- inverse spinel Mg2TiO4 [Imma], +1.5% biaxial strain in the (010) plane: MACE-MPA-0 (machine-learned potential) volume 11.3 Å³/atom
- Cu10Au2In3Bi [Pmmm]: DFT-r2SCAN computed band gap 0.00 eV
- Pb2SnS3 [Pmmn], (001) plane strained biaxially by +0.5%: evGW0@r2SCAN computed band gap 1.19 eV
- Cd6Zn2Se5Te3 [P3m1], +2.25% shear strain between [0001] and [1-100]: optB88-vdW (remark: doubtful: the gap is so narrow that the bands may be crossed or inverted) computed smallest direct gap 0.062 eV
- SrPtCl6 [R-3m]: rVV10 volume 25.3 Å³/atom
- Nb15Co [Cmmm], [010] axis strained uniaxially by -0.8%: DFT-HSE06 computed band gap 0.00 eV
- MnAl2HfO6 [R3]: DFT-PBEsol (remark: not the ground state) net moment 0.50 μB/atom
- Y2CoIr2Ni [C2/m]: DFT-HSE06 energy of formation -0.47 eV/atom
- Hf2V [C2/m]: HSE12s computed band gap 0.00 eV
- WFe4 [I4/m]: DFT-r2SCAN (remark: doubtful) bulk modulus 311 GPa
- TiSn2NbSe8 [P3m1]: HSE06+D3(BJ) volume 22.5 Å³/atom
- RuPdSb [F-43m]: PET-OMat-S (machine-learned potential) energy of formation -0.04 eV/atom
- cubic CaSiO3 perovskite [Pm-3m], under 6 GPa: rigid-ion Morse (force field) volume 9.4 Å³/atom; vs experiment: CaSiO3 (P-1) at ambient pressure: volume 12.18 Å³/atom (diffraction)
- MgCoNi3O8 [R-3m], (11-20) plane strained biaxially by -1.5%: DFT-PBEsol density of states within about 0.4 eV of the Fermi level 0.658 states/eV per atom, energy relative to the unstrained cell 3.163 meV/atom, mean in-plane stress, positive in tension -3.447 GPa
- Sm6TaO12 [R-3]: DFT-r2SCAN largest spin moment on one atom 4.760 μB
- LiNbO3-type MgTiO3 [R3c], +2.25% uniaxial strain along [1-100]: DFT-HSE06 mean transverse strain -0.616 %
- Pd2In3 [P63/mmc]: DFT-r2SCAN (remark: doubtful) density of states within about 0.2 eV of the Fermi level 0.455 states/eV per atom
- Na2HgSnS2Te2 [Fmm2]: PET-MAD-S 1.6 (machine-learned potential) volume 32.4 Å³/atom
- Rb2AgYF6 [Fm-3m]: DFT-r2SCAN volume 18.8 Å³/atom
- HfVSn2S8 [P3m1], non-spin-polarized: rVV10 computed band gap 0.00 eV
- Ni5In3 [Cmmm], (010) plane strained biaxially by -1.6%: SevenNet-l3i5 (machine-learned potential) volume 14.3 Å³/atom
- Zr2TiS4Se2 [P3m1]: DFT (LDA) volume 20.4 Å³/atom
- Sr2Ag2TiSe5 [C2/m]: DFT-r2SCAN mean distance from the Ag site to its 4 nearest neighbours 2.713 Å
- cubic BaTiO3, under 8 GPa: DFT-PBEsol volume 12.1 Å³/atom; vs experiment: BaTiO3 (Pm-3m) at ambient pressure: volume 13.14 Å³/atom (298 K, diffraction)
- BiSe2 [P-1], at 3 GPa: r2SCAN+D3(BJ) hole mass (harmonic mean over directions) 0.252 m_e
- Pu2O2S [P-3m1], [0001] axis strained uniaxially by +2.4%: optPBE-vdW lowest optical phonon at the zone centre (negative if imaginary) 75.43 cm⁻¹
- InScN2 [P-3m1]: HLE16 mean electronic relative permittivity 6.710, long-wavelength refractive index (mean over directions) 2.590
- LiGeP [P63mc]: DFT-r2SCAN hole mass (harmonic mean over directions) 0.478 m_e
- O [Cmme]: rVV10+SOC energy relative to the C2/m structure -79.13 meV/atom
- Zn2CuGaSe4 [Amm2]: vdW-DF-C09 energy of formation -0.45 eV/atom
- K2AsGeH [P21/m]: r2SCAN+rVV10 density 2.992 g/cm³, mean distance to the nearest neighbour 2.224 Å, lattice constant a 6.388 Å, lattice constant b 3.931 Å, lattice constant c 10.24 Å, β of the conventional cell 101.7 °
- BSb [P42/mnm], [110], [001] shear strain component = +3.6%: PET-OMAD-S (machine-learned potential) energy relative to the unstrained cell 4.303 meV/atom, shear stress 2.065 GPa